Calculated properties

| Formula | Symmetry | Case | Theory | Result | measured |
|---|---|---|---|---|---|
| HfAuIn | P4/nmm | - | TM | formation energy from the elements -0.3 eV/atom | - |
| rhombohedral InSe | - | -1.6% uniaxial strain along [11-20] | HSE06+D3(BJ) | theoretical VBM–CBM gap 1.3 eV | unstrained InSe (R3m): band gap = 1.22 eV (modulated reflectance at room temperature) |
| orthorhombic CaYSn$_{2}$ | Amm2, no. 38 | - | r2SCAN | electron-phonon mass enhancement parameter λ 0.514; electron mean free path λ (300 K) 4.846 nm | - |
| B3PAsSb | Cm | -1.6% uniaxial strain along [100] | PBEsol | lowest zone-centre optic mode frequency (negative when imaginary) 144.8 cm⁻¹; average lattice thermal conductivity at 300 K 161.9 W/(m·K); isotopically pure lattice thermal conductivity κ$_{pure}$ at 300 K, averaged over x, y and z 185.4 W/(m·K) | - |